Computed values

We ran DFT (PBEsol) on the magnesium zinc tin oxide MgZnSn2O6 (R3) and found that its Debye temperature from elastic wave velocities is 478.6 K.
When SnAsGe2 (Pmm2) (under 8 GPa) is calculated with DFT (PBE), the mean carrier speed at the Fermi energy is 9.821 10⁵ m/s.
When hcp iridium (P63/mmc) is calculated with DFT (r2SCAN), the volume per atom is 14.3 A^3/atom. As measured, Ir (Fm-3m) has a volume of 14.15 Å³/atom (diffraction).
When the ytterbium silicide YbSi (Cmcm) (ε_[100] = +0.8%, uniaxial) is calculated with DFT (r2SCAN) (remark: without LO-TO splitting), the maximum zone-center phonon frequency (no LO-TO splitting) is 393 cm⁻¹.
When FeSi (P213) (on the lattice of RuSi) is calculated with DFT (PBE), the total magnetic moment per atom is 0.53 μB/atom. Measurements on unstrained FeSi (phase not stated) find a saturation moment per atom of 0.1 μB (5 K, disordered alloy, per Fe atom, magnetisation measurements).
We ran DFT (r2SCAN) on Ag2PbPBr (Cmmm) and found that its volume per atom is 25.3 A^3/atom.
When the gold cobalt palladium antimonide Au4Co2Pd3Sb3 (P3m1) is calculated with MACE-MPA-0 (machine-learned potential), the volume per atom is 20.2 A^3/atom.
When the strontium zirconium titanium oxide Sr2ZrTiO6 (Amm2) is calculated with MACE-MPA-0 (machine-learned potential), the Voigt–Reuss–Hill shear modulus is 46.58 GPa, the Hill Young's modulus EH is 124.1 GPa, the ν_VRH is 0.332, the longitudinal wave velocity of the polycrystalline aggregate is 6.124 km s⁻¹, the polycrystalline shear wave velocity is 3.073 km s⁻¹ and the Debye temperature from elastic wave velocities is 427.7 K.